Computed values

compound; symmetry; system; observed; theory; result
L10 iron platinum; -; double counting: fixed, kelvin: 600; -; PBEsol+DMFT at 600 K with a fixed double counting; share of the density of states projected onto magnetic ions at the poorer gap edge in dynamical mean-field theory (0 if there is no gap or a wide band sets it) 0.0 %
KMnO2; P21/m; -; -; r2SCAN+U+rVV10; magnetic moment per atom 0.0 Bohr magnetons per atom
H8N2S4; C2; -; -; G₀W₀@r2SCAN, before the exciton; computed G0W0 band gap without excitonic effects 4.26 eV
ordered Hf0.75Ti0.25O2; P-43m; -; -; the Bethe-Salpeter equation (on r2SCAN's bands); "BSE binding energy of the lowest singlet exciton 0.909 eV; first bright exciton energy above S_1 58 meV; total oscillator strength density of the lowest-lying bright exciton 0.56 per nm³; oscillator strength of the first bright exciton along its strongest polarization direction 0.6 per nm³; exciton singlet–triplet splitting 81.9 meV"
F4HgPb; R-3m; -; -; r2SCAN meta-GGA; mean atomic volume 16 Å³ per atom
Ir2MnSb; I4/mmm; -; -; r2SCAN meta-GGA; "site magnetic moment (max.) 3.92 μB; μ_0M_s 0.81 T; Fermi-level spin polarization magnitude 5 %; min(E_non-FM) − E_FM 31 meV per magnetic atom"
As2Au3K2Rb; R-3m; -; -; HSE06 hybrid DFT; "bulk modulus calculated with the HSE06 hybrid functional 23 GPa; modulus of rigidity from HSE06 10 GPa; HSE06 Young's modulus 25 GPa"
O4OsRb2; Cmc21; -; -; r2SCAN meta-GGA; ΔH_f -1.6 eV atom⁻¹
IIrTe; P21/m; -; -; r2SCAN+D4; magnetic moment per atom 0.0 Bohr magnetons per atom
trigonal yttrium oxide sulfide; -; -; -; r2SCAN meta-GGA; ion-clamped dielectric constant (r²SCAN) 4.73
Cd4KP3; Amm2; -; -; r2SCAN meta-GGA; ΔH_f -0.3 eV atom⁻¹
KNiO2; C2/m; -; -; r2SCAN+U; mean atomic volume 12 Å³ per atom
Na2FeO3; P-1; -; -; PBEsol+DMFT at 600 K; share of the density of states projected onto magnetic ions at the poorer edge of that gap 42 %
BaFe2O8P2; P1; -; BaFe2O8P2 (R-3): optical gap 1.5 eV (optical spectroscopy); r2SCAN+U; computed energy band gap 3.1 eV
BeCl5Rb3; Fm-3m; -; -; r2SCAN+rVV10; mean atomic volume 33 Å³ per atom
O6Sb2W; P21/c; -; -; r2SCANh; ΔH_f -1.8 eV atom⁻¹
MnO5S; Pnma; -; -; r2SCAN+U; computed minimum direct energy gap 0.88 eV
sodium fluoborate; I41/a; -; NaBF4 (Cmcm): volume 12.11 Å³/atom (diffraction); r2SCAN meta-GGA; mean atomic volume 11 Å³ per atom
Ga3Li3Ni2; I-42d; -; -; DFT (PBE); ΔH_f -0.4 eV atom⁻¹
MnNaSe2; Pm; -; -; r2SCAN meta-GGA; ΔH_f -0.8 eV atom⁻¹
Cl4NaTi; Fmmm; -; -; r2SCAN meta-GGA; "site magnetic moment (max.) 0.79 μB; μ_0M_s 0.00 T; min(E_non-FM) − E_FM -14 meV per magnetic atom"
Ba4Fe2S4I5; I4/m; -; -; r2SCAN+rVV10; magnetic moment per atom 0.0 Bohr magnetons per atom
RbCo2F6; F-43m; -; -; r2SCAN+U; mean atomic volume 14 Å³ per atom
hydrated lime; Fdd2; -; -; HSE06 hybrid DFT; computed minimum direct energy gap 6.53 eV